Computed values

| compound | symmetry | case | functional | remark | volume [Å3/atom] | expt. |
|---|---|---|---|---|---|---|
| ordered TiSi0.5Ge0.5 | Pmmm, #47 | - | DFT-r2SCAN | - | 15 | - |
| MgAgAs-type TiPtGe | - | +1.6% (001) biaxial strain | PET-MAD-S 1.6+D3(BJ) (machine-learned potential) | - | 18 | - |
| MnCo4Ni3 | P-4m2 | - | DFT-PBE | - | 11 | - |
| MoC2 | P6222 | - | DFT-PBE | - | 9 | - |
| VTaTiC3 | P3m1, #156 | - | DFT-PBEsol | - | 10 | - |
| PtTe | R-3m, #166 | +3% strain applied along the [1-100] axis | PBE+D3(BJ) | - | 22 | unstrained PtTe (R-3m): volume 22.65 Å³/atom (diffraction) |
| PbHgSeTe | R3m | - | PET-MAD-S 1.6 (machine-learned potential) | - | 29 | - |
| ordered Sn0.1Si0.4Ge0.5 | R3m, #160 | - | PET-OMat-S (machine-learned potential) | - | 23 | - |
| TaVSiGe | Pmm2 | - | SevenNet-l3i5 (machine-learned potential) | doubtful: it relaxed to a cell whose proportions differ from the given one's by over 8% | 16 | - |
| Eu2NdCo3Ga | Cmcm, #63 | - | PBE+U | - | 22 | - |
| ScTaP2 | P-6m2, #187 | P-6m2 chemical order, 5% hetero-pairs | PET-MAD-S 1.6 (machine-learned potential) | - | 18 | - |
| Mo | Im-3m | - | DFT-r2SCAN | - | 16 | volume 15.58 Å³/atom (diffraction) |
| NbCr4MoC6 | P-6m2, #187 | - | DFT-PBEsol | - | 9 | - |
| IrSi | P213, #198 | - | DFT-PBE | - | 13 | IrSi (Pnma): volume 13.99 Å³/atom (diffraction) |
| TiRh | P-6m2, #187 | - | DFT-PBEsol | - | 15 | TiRh (P4/mmm): volume 14.60 Å³/atom (diffraction) |
| Sn2SiGe3 | P3m1, #156 | - | SevenNet-l3i5 (machine-learned potential) | - | 27 | - |
| ordered Mg0.5Zn0.5S0.5Se0.5 | P3m1, #156 | - | rSCAN | - | 23 | - |
| rock-salt MgSe | - | - | PW91 | - | 21 | - |
| AuInSe2 | P3m1, #156 | - | DFT-PBEsol | - | 28 | - |
| ordered In0.5Ga0.5Se0.5Te0.5 | Cm, #8 | - | MACE-MPA-0 (machine-learned potential) | - | 26 | - |
| ordered Zr0.5Ti0.5O2 | Pmn21, #31 | - | SevenNet-l3i5 (machine-learned potential) | - | 12 | - |
| GaAl5P3Sb3 | Cm, #8 | -1% strain applied along the [010] axis | DFT (LDA) | - | 24 | - |
| CuAgBr2 | R3m, #160 | - | DFT-PBEsol | - | 25 | - |
| PtNiSi2 | Pmn21, #31 | +1.5% strain applied along the [010] axis | DFT-PBE | - | 14 | - |